Ni (Im-3m) | DFT-PBEsol | density of states within about 0.2 eV of the Fermi level 1.839 states/eV per atom | mean Fermi velocity 2.902 10⁵ m/s
SnSi2 (Fm-3m) | DFT (LDA) | density of states within about 0.2 eV of the Fermi level 0.561 states/eV per atom | mean Fermi velocity 11.30 10⁵ m/s | energy relative to the P-3m1 structure 604.5 meV/atom
ZnPb3 (P63/mmc) | DFT-r2SCAN | density of states within about 0.2 eV of the Fermi level 0.475 states/eV per atom
strontium gold arsenide SrAu2As2 (P4/nmm) | revPBE | density of states within about 0.2 eV of the Fermi level 0.360 states/eV per atom
Si3CGe2 (Imm2), +4.5% (001) biaxial strain | DFT-PBEsol | density of states within about 0.2 eV of the Fermi level 0.084 states/eV per atom | energy relative to the unstrained cell 34.94 meV/atom | mean in-plane stress, positive in tension 7.053 GPa
Pd2Ni2SiGe3 (Pm), under biaxial strain of +3% in the (001) plane, other dimensions fixed | DFT-r2SCAN | density of states within about 0.2 eV of the Fermi level 0.310 states/eV per atom
MnP-type PdSi, under biaxial strain of +4.5% in the (010) plane, other dimensions fixed | DFT-PBEsol | density of states within about 0.2 eV of the Fermi level 0.306 states/eV per atom | energy relative to the unstrained cell 59.39 meV/atom | mean in-plane stress, positive in tension 13.01 GPa
MoVS4, sheet, +2% uniaxial strain in its plane, at right angles to a shortest lattice vector, other dimensions held | DFT-PBEsol | density of states within about 0.2 eV of the Fermi level 0.515 states/eV per atom | energy relative to the unstrained cell 3.869 meV/atom | uniaxial stress, positive in tension 2.273 N/m
Hf-V-Re compound HfVRe (Imma) | DFT-PBEsol | density of states within about 0.2 eV of the Fermi level 0.510 states/eV per atom
CoNiGeSi (P21), under biaxial strain of +2% in the (001) plane, other dimensions fixed | DFT-PBE | density of states within about 0.2 eV of the Fermi level 0.521 states/eV per atom | energy relative to the unstrained cell 10.12 meV/atom | mean in-plane stress, positive in tension 6.438 GPa
fluorite-type PtSn2 | DFT (LDA) | density of states within about 0.2 eV of the Fermi level 0.335 states/eV per atom | mean Fermi velocity 9.360 10⁵ m/s | shear modulus (Hill average) 22.78 GPa | Young's modulus (Hill average) 63.91 GPa | elastic constant C11 150.8 GPa | elastic constant C12 88.46 GPa
Ag-Al compound AgAl4 (P-6m2), +2% (11-20) biaxial strain | r2SCAN+D4 | density of states within about 0.2 eV of the Fermi level 0.340 states/eV per atom
Mn-Fe-Ni compound Mn3FeNi4 (Cmmm) | DFT-PBE | density of states within about 0.2 eV of the Fermi level 0.804 states/eV per atom | spin polarisation near the Fermi level -59.81 % | largest spin moment on one atom 3.490 μB
Cs2TaBiS6 (Fm-3m) | DFT-r2SCAN | density of states within about 0.2 eV of the Fermi level 0.768 states/eV per atom
Ge2Mn2O5 (P-3m1) | PBE+U | density of states within about 0.2 eV of the Fermi level 0.280 states/eV per atom | spin polarisation near the Fermi level 51.96 % | largest spin moment on one atom 3.322 μB
MoRu (P-6m2) | DFT-PBEsol | density of states within about 0.2 eV of the Fermi level 0.896 states/eV per atom | mean Fermi velocity 5.085 10⁵ m/s
hafnium ruthenium carbide HfRuC (P-62m) | BLYP | density of states within about 0.2 eV of the Fermi level 0.472 states/eV per atom
hafnium niobium silicide HfNb3Si4 (Pmmm) | LDA (VWN) | density of states within about 0.2 eV of the Fermi level 0.486 states/eV per atom
NbSiC2 (P-3m1) | DFT (LDA) | density of states within about 0.2 eV of the Fermi level 0.197 states/eV per atom
Li2Ba2Cd3Sn3 (Cm), -2.25% biaxial strain in the (100) plane | DFT-PBEsol | density of states within about 0.2 eV of the Fermi level 0.493 states/eV per atom
Ti2CrN3 (P-3m1) | SCAN | density of states within about 0.2 eV of the Fermi level 0.360 states/eV per atom | spin polarisation near the Fermi level -0.82 % | largest spin moment on one atom 2.623 μB
TaSnC2 (P63mc), at 5 GPa | DFT-PBEsol | density of states within about 0.2 eV of the Fermi level 0.306 states/eV per atom
ScRuGe (P-62m) | DFT-PBE | density of states within about 0.2 eV of the Fermi level 0.325 states/eV per atom
Ni-Fe compound NiFe (Pm-3m) | r2SCAN+rVV10 | density of states within about 0.2 eV of the Fermi level 1.272 states/eV per atom | mean Fermi velocity 3.182 10⁵ m/s | spin polarisation near the Fermi level -78.00 % | largest spin moment on one atom 3.072 μB [lab value: NiFe (alloy, Fm-3m): ordered moment = 2.6 μB (for Fe, neutron diffuse scattering)]
Ru2GeSi (Fm-3m) | DFT (LDA) | density of states within about 0.2 eV of the Fermi level 0.176 states/eV per atom | mean Fermi velocity 8.668 10⁵ m/s
barium strontium ruthenium oxide BaSrRu2O6 (Amm2), +1.5% (100) biaxial strain | DFT-PBE | density of states within about 0.2 eV of the Fermi level 0.549 states/eV per atom | spin polarisation near the Fermi level -4.64 % | largest spin moment on one atom 0.351 μB | energy relative to the unstrained cell 4.635 meV/atom | mean in-plane stress, positive in tension 4.006 GPa
W-Pt-Co compound W6PtCo (Pm-3) | revPBE | density of states within about 0.2 eV of the Fermi level 1.031 states/eV per atom | spin polarisation near the Fermi level -14.49 % | largest spin moment on one atom 1.069 μB
Ni-Cu-Sn compound Ni3Cu3Sn2 (Pm), -1.5% (001) biaxial strain | DFT-PBE | density of states within about 0.2 eV of the Fermi level 0.494 states/eV per atom | energy relative to the unstrained cell 3.890 meV/atom | mean in-plane stress, positive in tension -2.885 GPa
TaSiC2 (R3m) | DFT-PBEsol | density of states within about 0.2 eV of the Fermi level 0.383 states/eV per atom | mean Fermi velocity 3.733 10⁵ m/s | shear modulus (Hill average) 92.83 GPa | Young's modulus (Hill average) 242.6 GPa | elastic constant C11 400.7 GPa | elastic constant C12 122.9 GPa
Al4Sb3N (P-43m) | DFT-r2SCAN | density of states within about 0.2 eV of the Fermi level 0.271 states/eV per atom
MgCuPCl (Pmm2), at 6 GPa | PBE+D3 | density of states within about 0.2 eV of the Fermi level 0.211 states/eV per atom | mean Fermi velocity 5.067 10⁵ m/s
Be3CuO4 (Amm2) | DFT-r2SCAN | density of states within about 0.2 eV of the Fermi level 0.268 states/eV per atom | spin polarisation near the Fermi level -99.91 % | largest spin moment on one atom 0.604 μB